{"formula": "brucite-type H2NiO2", "expt.": "ordered moment = 2 μB (beta, brucite type, powder, for Ni, neutron diffraction)", "xc": "r2SCAN", "largest single-site spin moment (m_max) [Bohr magnetons]": 1.716}
{"formula": "MnZn3SeTe3", "sg": "Amm2", "case": "at 2 GPa", "xc": "PBEsol", "a-axis length [Å]": 4.210, "b lattice parameter [Å]": 8.303, "lattice parameter c [Å]": 11.85, "mass per unit volume [g/cm^3]": 5.714, "⟨dNN⟩ [Å]": 2.513, "minimum first-shell coordination distance d_min of Te [Å]": 2.569}
{"formula": "Ge2ZrSiO6", "sg": "P4/mmm, #123", "xc": "PBEsol", "hole effective mass (harmonic mean over directions) [m_e]": 1.428}
{"formula": "SiC", "sg": "P6_3/mmc, #194", "expt.": "SiC (R3m): volume = 10.36 Å³/atom (diffraction)", "xc": "GFN1-xTB (tight binding)", "average volume per atom [A^3/atom]": 10}
{"formula": "Y2ScInN4", "sg": "C2/m", "xc": "PET-MAD-S 1.6+D3(BJ) (machine-learned potential)", "G_VRH [GPa]": 109.0, "VRH Young's modulus [GPa]": 270.5}
{"formula": "Pb9TiO11", "sg": "P4, #75", "case": "under biaxial strain of -0.75% in the (001) plane", "xc": "HSE06", "calculated Eg [eV]": 2.4}
{"formula": "ZrTiSe4", "case": "sheet", "xc": "PBEsol", "a-axis length [Å]": 3.608, "b lattice parameter [Å]": 6.254, "⟨dNN⟩ [Å]": 2.575, "vertical distance between the top and bottom atoms [Å]": 3.182, "minimum first-shell coordination distance d_min of Ti [Å]": 2.559, "d_max from Ti to its first coordination shell [Å]": 2.560}
{"formula": "ScCu2GaO4", "sg": "P-3m1, #164", "case": "constrained to the ScCu2InO4 lattice", "xc": "r2SCAN0", "calculated Eg [eV]": 2.9}